- In₅Pd in No. 123, under uniaxial strain of -1.5% in the [110] direction: HSE06 calculated E_g 0.00 eV
- Ga₂O₂SnTi₅ in No. 38: HSE12s electronic DOS in a window of about ±0.2 eV centered on the Fermi energy 0.333 states/eV per atom
- Sr3BiO6 in R-3, -0.5% uniaxial strain along [0001]: r2SCAN strain energy per atom 0.177 meV per atom, axial stress under uniaxial loading (tensile positive) -0.462 GPa
- CoNiPb₂Zr₂ in No. 115: HSE06 formation energy -0.38 eV atom⁻¹
- AsCd₄ISe₂ in No. 39: MACE-MPA-0+D3(BJ) (machine-learned potential) G_VRH 9.20 GPa, E_VRH 25.54 GPa, highest Gamma-point phonon wavenumber of the calculated cell 233.4 1/cm, energy relative to the I4̄2m ordering -4.860 meV per atom, polycrystalline Poisson's ratio ν (Hill average) 0.388, polycrystalline longitudinal elastic wave velocity v_l 3.054 km s⁻¹
- Se₆TeZn₇ in No. 160: r2SCAN unit cell dimension a 4.053 Å, c-axis length 69.47 Å, theoretical density 5.338 g/cm^3, average nearest-neighbor distance ⟨d_NN⟩ 2.462 Å
- Ag₁₂AuCu in No. 65, uniaxial [100] strain of +1%, laterally clamped: PBEsol calculated E_g 0.00 eV
- MoNb₂O₈ in No. 35, pressure: 7.5 GPa: evGW@r²SCAN calculated smallest valence-to-conduction band gap at the same k-point 3.443 eV
- HgInAsS in R3m: B1WC (remark: doubtful: the run may have ended in a false, metastable or unconverged electronic or spin state) calculated E_g 0.00 eV
- B₄FeNi₇ in No. 35: PET-OMat-S (machine-learned potential) cell volume per atom 8.8 Å3/atom
- Np2Te5 in P42/nmc: PBEsol (remark: doubtful: the k-mesh, or the interpolation on it, may be too coarse) highest spin moment of any atom 3.440 μ_B
- rhombohedral cadmium metatitanate: MACE-MPA-0 (machine-learned potential) cell volume per atom 12.2 Å3/atom [measured: volume = 11.85 Å³/atom (diffraction)]
- AlO₃Si in No. 162: PBEsol calculated smallest valence-to-conduction band gap at the same k-point 5.331 eV
- La₃N₂Pb in No. 139, lattice parameters set to La₃SnN₂ values: HSE06 electronic DOS in a window of about ±0.2 eV centered on the Fermi energy 0.346 states/eV per atom
- HgO (mercury oxide) in No. 186: r²SCAN-L electronic DOS in a window of about ±0.2 eV centered on the Fermi energy 0.085 states/eV per atom
- NiSiP2 in P-4m2, -1% biaxial strain in the (001) plane: MS2 electronic DOS in a window of about ±0.2 eV centered on the Fermi energy 0.356 states/eV per atom, mean carrier speed at the Fermi energy 5.097 10⁵ m/s